Calculations on beta-lutetium disilicate with DFT-r2SCAN yield a density of 6.201 g/cc, an avg. NN distance r_NN of 1.734 Å, a lattice parameter along the a axis of 6.769 Å, a cell parameter along the b axis of 8.855 Å, a unit cell dimension c of 4.734 Å and a β (conventional cell) of 102.0 °. Experimentally, it has a density of 6.23 g/cm³ (thortveitite type, monoclinic) and a = 6.762, b = 8.835, c = 4.711 Å (293 K, X-ray diffraction, on the paper's own axes).
Calculations on Br6Cu2Mo (R-3, #148) (biaxially strained by -2.4% in the (0001) plane) with rVV10 yield a wavenumber of the lowest-lying optical phonon at the Brillouin zone centre (negative if imaginary) of 40.14 cm-1.
Calculations on LuO2Sc (R-3m, #166) with DFT-HSE06 yield a cell volume per atom of 16.0 Å3/atom.
With DFT-r2SCAN, we obtain for ordered Y2In0.5Ga0.5N3 (P2/m, #10) a calculated bandgap energy of 1.53 eV.
Calculations on Na3Eu2BiS6 (C2/m) with DFT-PBEsol yield a formation energy from the elements of -1.35 eV atom⁻¹.
With HSEsol, we obtain for Al6NiPtRh4 (I4/mmm, #139) a density of states within about 0.4 eV of the Fermi energy of 0.298 states/eV per atom and an alloy formation enthalpy from the P4/mmm parent compounds Rh2NiAl3 and Rh2PtAl3 of -2.815 meV atom⁻¹.
Calculations on CMo2N3Nb2 (P2/m, #10) with vdW-DF3-opt2 yield a calculated bandgap energy of 0.00 eV.
Calculations on boron nitride (Fmm2, #42) (applied [001]–[010] shear of +3.6%) with rVV10 yield a ΔE vs. the undeformed cell of -0.118 meV atom⁻¹ and a σ_shear of -0.117 GPa.
With TASK, we obtain for aluminum orthoarsenate (Cmcm, #63) (remark: doubtful) a directionally averaged hole effective mass (harmonic mean) of 2.908 m0.
Calculations on Be3ZnSe4 (P-43m) with vdW-DF3-opt1 yield a cell volume per atom of 18.4 Å3/atom.
With PBEsol+DMFT, we obtain for Ta4Cr3 (P6/mmm) (+1.2% uniaxial strain along [0001]) a maximum long-time d-shell magnetic moment in the paramagnetic phase of 0.207 μ_B, a largest instantaneous d-shell moment m_inst of 1.984 μ_B and a quasiparticle mass enhancement of 1.146.
Calculations on F6RaRb (Pm-3, #200) (+1% [001] uniaxial strain) with PET-MAD-S 1.6 (machine-learned potential) yield a wavenumber of the lowest-lying optical phonon at the Brillouin zone centre (negative if imaginary) of 96.23 cm-1.
With PBEsol+D3(BJ), we obtain for KMg4Sb3 (P4/mmm) a formation energy from the elements of -0.44 eV atom⁻¹.
Calculations on Na2NiO2 (P-3m1, #164) with DFT-PBEsol yield a formation energy from the elements of -0.90 eV atom⁻¹.
With DFT-r2SCAN, we obtain for LiO6ScSn2 (R3, #146) (+2.4% [0001] uniaxial strain) a ΔE vs. the undeformed cell of 3.999 meV atom⁻¹ and a uniaxial stress (tension positive) of 4.700 GPa.
With DFT-PBEsol, we obtain for Ag2In2SbSn (P-4m2, #115) a cell volume per atom of 24.4 Å3/atom.